Computed values

r2SCAN gives O3 Sn1 Sr1 (Cmcm, no. 63) (remark: without LO-TO splitting) a highest zone-center phonon frequency of 680 cm⁻¹.
r2SCAN gives K1 Sb1 Te2 (R3m, no. 160) (remark: without LO-TO splitting) a highest zone-center phonon frequency of 157 cm⁻¹.
PET-MAD-S 1.6+D3(BJ) (machine-learned potential) gives ordered YIn₀.₅Ga₀.₅N₂ (Amm2, no. 38) (remark: without LO-TO splitting) a highest zone-center phonon frequency of 612 cm⁻¹.
HSE06 predicts that Ge1 Sc1 (Cmcm, no. 63) (+1.5% shear deformation between [001] and [100]) (remark: without LO-TO splitting) has a highest zone-center phonon frequency of 275 cm⁻¹.
PET-MAD-S 1.6 (machine-learned potential) gives Ta₂AlC MAX phase (-3% (11-20) biaxial strain, out-of-plane dimension fixed) (remark: without LO-TO splitting) a highest zone-center phonon frequency of 660 cm⁻¹.
PET-OMat-S (machine-learned potential) gives Ca1 In2 Pt4 Y1 (P-6m2, no. 187) (remark: without LO-TO splitting) a highest zone-center phonon frequency of 204 cm⁻¹.
r2SCAN+D3(BJ) predicts that C₂H₆Zn (P2₁/c, no. 14) (remark: without LO-TO splitting) has a highest zone-center phonon frequency of 3108 cm⁻¹.
PET-MAD-S 1.6 (machine-learned potential) gives Al2 La1 Si2 (P-3m1, no. 164) ((0001) plane strained biaxially by +3%) (remark: without LO-TO splitting) a highest zone-center phonon frequency of 326 cm⁻¹.
SevenNet-l3i5 (machine-learned potential) gives Ta5 V1 (Cmmm, no. 65) ((010) plane strained biaxially by +0.75%) (remark: without LO-TO splitting) a highest zone-center phonon frequency of 209 cm⁻¹.
PBEsol gives Ga1 Li2 S4 Sc1 (I-4, no. 82) (remark: without LO-TO splitting) a highest zone-center phonon frequency of 363 cm⁻¹.
PBEsol+D3(BJ) gives InGa3P3Sb (P3m1) (remark: without LO-TO splitting) a highest zone-center phonon frequency of 379 cm⁻¹.
r2SCAN predicts that FeAsF6 (R-3) (remark: not the ground state; without LO-TO splitting) has a highest zone-center phonon frequency of 555 cm⁻¹.
PBEsol predicts that Ag2 S4 Sn1 Zn1 (I-42m, no. 121) (remark: without LO-TO splitting) has a highest zone-center phonon frequency of 330 cm⁻¹.
Experimentally, unstrained Ca2 Cu1 O3 (Immm) has a highest zone-centre phonon of 670 cm⁻¹ (powder, FTIR transmission). CHGNet 0.3.0 (machine-learned potential) predicts that Ca2 Cu1 O3 (Immm, no. 71) ((100) plane strained biaxially by -1%) (remark: without LO-TO splitting) has a highest zone-center phonon frequency of 622 cm⁻¹.
HSE06 gives La2GaCoO6 (R-3) (on the lattice of La2InGaO6) (remark: without LO-TO splitting) a highest zone-center phonon frequency of 611 cm⁻¹.
PBEsol predicts that Mg2C3 (C2/m) (+1.2% uniaxial strain along [001]) (remark: without LO-TO splitting) has a highest zone-center phonon frequency of 1719 cm⁻¹.